Task: estimate the r²SCAN+rVV10 result for HfPtSe2Te2 (P2/m) (remark: doubtful: it includes the strain energy of another functional's geometry).
Answer: heat of formation -0.70 eV atom⁻¹

Q: What does PET-MAD-S 1.6 (machine-learned potential) give for WMoO6 (P21/m) (+3% biaxial strain in the (001) plane)?
A: The strain energy per atom is 17.96 meV atom⁻¹ and the half-trace of the in-plane stress tensor (compression negative) is 6.607 GPa.

Task: estimate the PBEsol result for RbLaS2 (R-3m, no. 166).
Answer: hole eff. mass (directional harmonic avg.) 0.747 m0

Task: estimate the PBE result for Nb3AlCN3 (Pmm2).
Answer: heat of formation -0.82 eV atom⁻¹

Task: estimate the RPBE result for KYS2 (R-3m, no. 166).
Answer: volume per atom 27.3 A^3/atom
In the lab, it shows a volume of 25.54 Å³/atom (293 K, diffraction).

Task: estimate the PBE result for L12 Ni3Fe (+2.4% biaxial strain parallel to (001), zero out-of-plane strain).
Answer: electronic DOS in a window of about ±0.2 eV centered on the Fermi energy 0.749 states/eV per atom, average electron speed at the Fermi level 3.243 10⁵ m/s, near-EF spin polarization -60.08 % and maximum local spin moment 2.919 Bohr magnetons
As measured, unstrained Ni3Fe (Cu3Au type, Pm-3m) has an ordered moment of 2.97 μB (for Fe, ordered, neutron diffraction).

Task: estimate the PBEsol result for LuFe6Ge3Si3 (P-6m2, no. 187) (AFM, alternating (0001) planes).
Answer: volume per atom 12.7 A^3/atom

Q: What does PBE0@PBE give for SiCO4 (P63mc, no. 186)?
A: The theoretical energy gap is 8.32 eV.